Calculations on ThP2 (P21/m) with r2SCAN+rVV10 yield an energy relative to competing phases of 8 meV/atom and an electronic density of states at the Fermi level N(EF) of 0.09 per eV per atom.

Calculations on beryllium-doped GaAs containing 50 mol% GaP, with a dopant concentration of 10^18.55 cm⁻³, after growth in 10^−1 bar of hydrogen at 1000 °C and anion share 0.57 followed by annealing at 550 °C with r2SCAN yield a log₁₀(p/cm⁻³) of 18.55, an acceptor ionization energy EA of 0.0297 eV, a log10 of the compensating charge density in cm⁻³ of 13.47 and a dopant supersaturation of -1.02 eV.

With r2SCAN+rVV10, we obtain for ZrBiH (P4/nmm) a net magnetic moment μ of 0.00 Bohr magnetons per atom.

With DFT-PBE, we obtain for the HO-Si-O-Si-CN surface dimer (ε = +0.5%) a strain plus steric repulsion energy of 0.03 eV per dimer and an ionization energy of 6.56 eV.

Calculations on Al2O3: α-Al2O3 with 2 C, 1 O and 1 Si added, and 3 Al removed, in charge state +1, structure fd6a2f with PBEsol yield a ΔE vs. initial structure of 1.49 eV.

With rev-vdW-DF2, we obtain for Cs2PtTe2 (Immm) an average volume per atom of 37.6 Å3/atom.

With PBEsol, we obtain for Si: the Si(001) surface with 1 B, 1 P and 1 H added, and 1 Si removed, structure f967ba a ΔE vs. initial structure of 0.51 eV.

With DFT-r2SCAN, we obtain for the Ca2DySi3(610) surface (Pnma) a specific surface energy of 0.86 J/m².

Measurements on BaZrO3 (cubic perovskite, Pm-3m) find a smallest direct gap of 4.89 eV (UV-visible transmittance). With DFT-HSE06, we obtain for BaZrO3 (R-3) a calculated Eg^dir of 5.99 eV.

Calculations on Cr2TcRu3Ge2 (Pmmm) with DFT-PBEsol yield a calculated band-gap energy of 0.00 eV.

With DFT-HSE06, we obtain for K4ZnO3 (Cc) a calculated Eg^dir of 3.17 eV.

Calculations on ScGaTeO6 (P312) with DFT-r2SCAN yield a density ρ of 5.58 g/cm^3, an energy relative to competing phases of 24 meV/atom and an E_coh of 5.07 eV/atom.

Calculations on YNiP (I41md) with DFT-r2SCAN yield a net magnetic moment μ of 0.00 Bohr magnetons per atom.

With LDA, we obtain for Ir on As on Si(110) a log10 of the mid-gap state density of 14.38 per eV and cm², a work of separation (WoS) of 1.87 J/m² and a pinning factor S of -0.019.

Calculations on Rh4As3Te2 (R3m) with DFT-r2SCAN yield an enthalpy of formation of -0.43 eV/atom.

Calculations on Zr3Mn3AlAs2 (P-62m) with DFT-r2SCAN yield a maximum local magnetic moment of 3.37 μB, a μ_0M_s of 0.62 T, a magnitude of the spin polarisation of the Fermi-level density of states of 20 % and a lowest energy among non-FM spin configurations, referenced to FM of 72.5 meV per magnetic atom.

Calculations on SrS2 (C2/c) with DFT-r2SCAN yield an average volume per atom of 25.7 Å3/atom.

With DFT-r2SCAN, we obtain for the ZrGa3(101) surface (I4/mmm) (same orientation, cut at a different position) a specific surface energy of 1.41 J/m².

With DD-r2SCANH, we obtain for Be4Al5B11O28 (P1) a calculated band-gap energy of 11.05 eV.

Calculations on Cu2Al2SeS3 (Pm) with DFT-HSE06 yield a calculated band-gap energy of 2.40 eV.

Calculations on Zr6N7 (C2/m) with DFT-r2SCAN yield an enthalpy of formation of -1.72 eV/atom.

Calculations on the OsPtSi(211) surface (Pnma) with DFT-r2SCAN yield a specific surface energy of 2.16 J/m².

Calculations on the NbSiAs(001) surface (P4/nmm) with RPBE yield a H adsorption energy (RPBE) of 0.24 eV, a DFT-RPBE CH3 adsorption energy of 0.83 eV and a RPBE adsorption energy of H relative to that of CH3 of -0.59 eV.

Calculations on Pt(111) with a subsurface Ir monolayer with RPBE with the computational hydrogen electrode yield a η_ORR of 0.630 V and an overpotential for H₂ evolution of 0.11 V.

With DFT-r2SCAN, we obtain for KBa2VO5 (I4/mcm) a net magnetic moment μ of 0.00 Bohr magnetons per atom.

With DFT-PBE, we obtain for FeBe3 (Pm-3m) a net magnetic moment μ of 0.40 Bohr magnetons per atom.

Calculations on NdZnGa (P63mc) with DFT-PBEsol (remark: 4f levels left out) yield a calculated band-gap energy of 0.00 eV.

With DFT-PBE, we obtain for the (001) surface of WAs (P4/nmm) a specific surface energy of 0.35 J/m².

With r2SCAN+rVV10, we obtain for LuHSe (P-6m2) an enthalpy of formation of -1.59 eV/atom.

With PBE-D4, we obtain for tin in silica of framework type OFF containing 1 germanium atoms a H2O binding energy of 57.2 kJ mol⁻¹, a density ρ of 1.73 g/cm^3 and a pore-limiting diameter (PLD) of 6.0 angstrom.

With DFT-PBE, we obtain for La3Ru (Pnma) an enthalpy of formation of -0.22 eV/atom.

With RPBE against the same structure, we obtain for BaNiP (Pnma) (compare: structure) a RPBE energy relative to the lower-energy structure reported for its trial of 50 meV/atom.